First-principles data

Within r²SCAN+D3(BJ), AlGaN2 in P4/mmm is found to have an energy of mixing from AlN and GaN in the Fm-3m structure of 42.62 meV/atom.

Within HSE06, Zn2CdAl3Bi3Te3 in Cm is found to have a theoretical band gap of 0.9 eV.

NiAg2In in I4/mmm was studied in optB86b-vdW, where its formation energy equals 0.0 eV per atom.

Li3MoO3F3 in R3 (+2% biaxial strain in the (0001) plane, other dimensions held) was studied in r²SCAN+SOC, where its theoretical band gap equals 4.4 eV.

PdAg7 in #225 (on the lattice of PdZn7) was studied in optB86b-vdW, where its theoretical band gap equals 0.0 eV.

Within HSE12, CaAuInGa in #12 (at 1.5 GPa) is found to have a density of states within about 0.2 eV of the Fermi level of 0.225 states/eV per atom.

Within PBEsol, LaAu4 in #139 is found to have a volume of 21 Å³ per atom.

chalcopyrite Ga2AsP in I-42d was studied in r²SCAN, where its theoretical band gap equals 1.6 eV. Measurements on GaP0.5As0.5 (alloy, F-43m) find a band gap of 2.05 eV.

La2Rh4ZnGe3 in #115 was studied in PBEsol, where its lowest optical phonon at the zone centre (negative if imaginary) equals 64.14 cm⁻¹.

MgHfRh4Zn2 in #123 was studied in MACE-MPA-0 (machine-learned potential), where its lowest optical phonon at the zone centre (negative if imaginary) equals 92.52 cm⁻¹.

Within r²SCAN, Cu3BiS4 in #121 (on the lattice of Cu3SbS4) is found to have a mean distance to the nearest neighbour of 2.289 Å and a mean distance from the Bi site to its 4 nearest neighbours of 2.596 Å.

Within r²SCAN, Mg3ZnO4 in Cmmm (+3.6% biaxial strain in the (001) plane) is found to have a lattice constant a of 6.173 Å, a lattice constant b of 8.734 Å, a lattice constant c of 2.936 Å, a density of 4.244 g/cm³, a mean distance to the nearest neighbour of 2.125 Å and a shortest distance from Mg to its first shell of neighbours of 2.110 Å.

ScTiCo2 in #65 was studied in PBEsol (remark: doubtful: two programs disagree under PBEsol), where its density of states within about 0.4 eV of the Fermi level equals 0.796 states/eV per atom.

LaRhNiGa2 in I-4m2 was studied in HSE06 (remark: without LO-TO splitting), where its highest zone-center phonon equals 260 cm⁻¹.

CoPt8 in I4/mmm (+1.5% biaxial strain in the (001) plane) was studied in HSE06, where its magnetic moment equals 0.6 μB per atom.

Within CHGNet 0.3.0 (machine-learned potential), 4H-zinc sulphide (at 2.5 GPa) is found to have a volume of 20 Å³ per atom. Experimentally, ZnS (4-layer polytype, P63mc) at ambient pressure has a volume of 19.81 Å³/atom (diffraction).

Within BEEF-vdW, SnGeSi in #12 (-0.8% biaxial strain in the (100) plane) is found to have a density of states within about 0.2 eV of the Fermi level of 0.028 states/eV per atom, an energy relative to the unstrained cell of 1.441 meV/atom and a mean in-plane stress, positive in tension of -1.017 GPa.

Within PBEsol, Ti3VC2 in #166 is found to have a volume of 12 Å³ per atom.

ZrV3CN3 in #38 was studied in PET-OMAD-S (machine-learned potential) (remark: without LO-TO splitting), where its highest zone-center phonon equals 749 cm⁻¹.

CdHg2ZnTeS3 in #38 was studied in PBEsol+U (remark: doubtful: it includes the strain energy of another functional's geometry), where its energy of mixing from CdHg2ZnTe4 and CdHg2ZnS4 in the Amm2 structure equals 10.03 meV/atom.

AlInSi2S6 in Cm (+2.4% uniaxial strain along [100]) was studied in rVV10, where its volume equals 22 Å³ per atom.

Within PBEsol, Rh2ZnIn in P4/mmm (+2% biaxial strain in the (110) plane, other dimensions held) (remark: without LO-TO splitting) is found to have a highest zone-center phonon of 199 cm⁻¹.

Within r²SCAN, In4SiO8 in #12 is found to have a formation energy of -1.9 eV per atom.

Ga5In2As4Sb3 in R3m was studied in SevenNet-l3i5 (machine-learned potential), where its formation energy equals -0.2 eV per atom.